compound & space group & system & theory & remark & result & measured \\
\hline
NiCoRu2Si8 & P4mm & - & r²SCAN & - & density of states within about 0.4 eV of the Fermi energy 0.386 states/eV per atom & - \\
Al2GaAsSb2 & Pm & - & PW91 & - & heat of formation -0.3 eV/atom & - \\
ordered Mn3Sn0.5Ge0.5 & P4/mmm & +0.5% uniaxial strain along [100] & PBE & not the ground state & density of states within about 0.2 eV of the Fermi energy 1.053 states/eV per atom; spin polarization around the Fermi energy -3.67 %; maximum site-projected spin moment 2.189 μ_B; E(ε) − E(0) 0.070 meV per atom; tension-positive uniaxial stress 0.744 GPa & - \\
ordered GaP0.5As0.5 & Cmm2 & - & GLLB-SC & - & theoretical lowest direct bandgap 1.949 eV & GaP0.5As0.5 (alloy, F-43m): smallest direct gap 2.04 eV (polycrystal, 1e+17 carriers per cm³, 300 K, electroreflectance) \\
perovskite AlTi3C & - & at 4 GPa & PBEsol & - & a 4.109 Å; density 4.371 g/cm3; average distance from each atom to its closest neighbor 2.225 Å; shortest C–X distance (X in the first shell) 2.054 Å; largest C–ligand distance in the first coordination shell 2.054 Å; volume change -2.320 % & AlTi3C (perovskite, Pm-3m) at ambient pressure: a = 4.156 Å \\
CuZn3O4 & Cm & - & MACE-MPA-0 (machine-learned potential) & - & average volume per atom 12 A^3/atom & - \\
rock-salt strontium telluride & Fm-3m & +1.6% biaxial strain in the (001) plane, other dimensions held & GW (G0W0@PBE) & - & theoretical E_gap 2.8 eV & unstrained SrTe (Fm-3m): smallest direct gap 3.6 eV (optical spectroscopy) \\
Co2V2O3F9 & C2 & - & r²SCAN & - & maximum site-projected spin moment 3.040 μ_B & - \\
ScBiFe2O6 & R3 & +4.5% biaxial strain in the (0001) plane, other dimensions held & PBEsol & doubtful: the run may have ended in a false, metastable or unconverged electronic or spin state & average distance from each atom to its closest neighbor 2.027 Å; shortest Bi–X distance (X in the first shell) 2.351 Å; largest Bi–ligand distance in the first coordination shell 2.371 Å & - \\
Cd6S3SeTe2 & Pmm2 & - & Stillinger-Weber (force field) & - & lowest zone-center optical phonon frequency (negative if imaginary) 42.79 1/cm & - \\
ZrHf5N6 & P-62m & +2.25% uniaxial strain along [0001], other dimensions held & PBE & - & density of states within about 0.4 eV of the Fermi energy 0.292 states/eV per atom; E(ε) − E(0) 9.560 meV per atom; tension-positive uniaxial stress 11.26 GPa & - \\
Nb2TaCs3O9 & P4mm & - & rSCAN & - & conduction-band effective mass 0.52 m_e & - \\
AlPO4 & I-4 & -2.25% biaxial strain in the (001) plane & optB88-vdW & doubtful & mh* (harmonic average over directions) 6.103 m_e & - \\
luzonite Ga3AlAs4 & P-43m & - & HSE06+D3(BJ)-ATM & - & theoretical lowest direct bandgap 1.640 eV & Ga0.75Al0.25As (alloy, F-43m): band gap 1.81 eV (film, 300 K, direct, reflectivity) \\
ordered Mg0.5Zn0.5O & C2/m & - & PBE & - & min. NN distance for Zn 2.155 Å & - \\
ordered Hg0.5Zn0.5Se0.5Te0.5 & R3m & -3% uniaxial strain along [0001], other dimensions held & PBE & - & average distance from each atom to its closest neighbor 2.561 Å; shortest Hg–X distance (X in the first shell) 2.695 Å; largest Hg–ligand distance in the first coordination shell 2.807 Å & - \\